According to PET-OMat-S+D3(BJ) (machine-learned potential), BeGa2O4 (P21/m) (under biaxial strain of +3.6% in the (001) plane) has a strain-induced change in total energy of 18.00 meV atom⁻¹ and a mean in-plane stress (negative in compression) of 6.830 GPa.

At the LDA level, CaMgF4 (Cmmm) (uniaxial [100] strain of +3.6%) shows a strain-induced change in total energy of 7.301 meV atom⁻¹ and a tension-positive uniaxial stress of 5.024 GPa.

According to PBEsol, Sc2CuS3Se (P-6m2) has a magnetization M of 0.00 μB per atom.

At the MACE-MPA-0 (machine-learned potential) level, Co2CuNi (Cmmm) shows a G_VRH of 92.87 GPa, a Young's modulus (Voigt–Reuss–Hill average) of 241.3 GPa, an isotropic Poisson ratio (VRH) of 0.299, a polycrystalline longitudinal sound velocity of 6.035 km/s, a polycrystalline transverse sound velocity of 3.231 km/s and a θD^el of 480.1 K.

According to LDA, Au4Cu2Pd3In3 (P3m1) has a calculated energy band gap of 0.00 eV.

According to PBE, Mn3SeO6 (R3) has a magnetization M of 0.70 μB per atom.

According to MACE-MPA-0 (machine-learned potential), YScV2O6 (P-3m1) has an elastic stiffness c44 of 73.31 GPa.

At the PBEsol level, LiC (Immm) (under biaxial strain of -1.2% in the (001) plane) (remark: without LO-TO splitting) shows a maximum zone-center phonon frequency (no LO-TO splitting) of 1896 cm^-1. Measurements on unstrained LiC (Immm) find a highest zone-centre phonon of 1872 cm⁻¹ (powder, Raman at room temperature).